Compound	Symmetry	Method	Remark	B/G ratio	vl [km s⁻¹]	vt [km s⁻¹]	Mean acoustic wave velocity [km s⁻¹]	θ_Debye [K]	Minimum lattice thermal conductivity κ_min [W/m·K]	observed
Ca2Pd2Al3	C2/m	DFT-r2SCAN	metallic, and in good metals electrons carry most of the heat	1.76	5.29	3.01	3.34	364	0.84	-
orthorhombic BeZnS₂	Pna2₁, no. 33	DFT-r2SCAN	-	1.77	6.69	3.80	4.22	491	1.2	-
orthorhombic Al₅Ni₆Mn	Cmmm, no. 65	DFT-r2SCAN	metallic, and in good metals electrons carry most of the heat	2.28	6.56	3.45	3.86	504	1.4	-
SrAu3Al4	P4/mmm	DFT-r2SCAN	metallic, and in good metals electrons carry most of the heat	2.46	4.14	2.13	2.38	261	0.63	-
NiCu5Zn	Cm	DFT-r2SCAN	metallic, and in good metals electrons carry most of the heat	2.84	5.14	2.52	2.83	373	1.1	-
cubic In₃O₄	Fd-3m, no. 227	DFT-r2SCAN	metallic, and in good metals electrons carry most of the heat	4.02	5.27	2.28	2.57	316	0.93	-
orthorhombic Ga₂MgSrSi	Imm2, no. 44	DFT-r2SCAN	metallic, and in good metals electrons carry most of the heat	1.67	4.77	2.75	3.06	327	0.74	-
monoclinic C₂H₆ClCuN₇	P2₁/c, no. 14	r2SCAN+rVV10	-	2.26	3.51	1.85	2.07	283	0.85	-
trigonal PdLaSbO₆	P-31c, no. 163	DFT-r2SCAN	-	2.66	5.97	2.99	3.35	416	1.2	-
rhombohedral CoCl₂O₈	R-3, no. 148	r2SCAN+rVV10	-	1.15	4.15	2.63	2.89	371	0.97	-
triclinic RbSO₄F	P-1, no. 2	DFT-r2SCAN	-	1.79	3.25	1.84	2.05	245	0.62	-
orthorhombic FeLa₂SbO₇	Imma, no. 74	r2SCAN+U	-	2.08	6.64	3.60	4.01	502	1.4	-
rhombohedral ZrBaO₃	R-3c, no. 167	DFT-r2SCAN	-	1.65	6.74	3.91	4.33	525	1.3	ZrBaO3 (Pm-3m): Debye temperature = 544 K (from elastic constants, ultrasonic pulse echo)
tetragonal Ga₆PdY	P4/mmm, no. 123	DFT-r2SCAN	metallic, and in good metals electrons carry most of the heat	4.69	4.05	1.65	1.87	211	0.59	-
hexagonal Sn₂Pd₆Te	P-62m, no. 189	DFT-r2SCAN	metallic, and in good metals electrons carry most of the heat	3.77	4.13	1.83	2.06	237	0.65	-
V5Ni4P4	I4/m	DFT-r2SCAN	metallic, and in good metals electrons carry most of the heat	1.96	7.53	4.15	4.62	607	1.7	-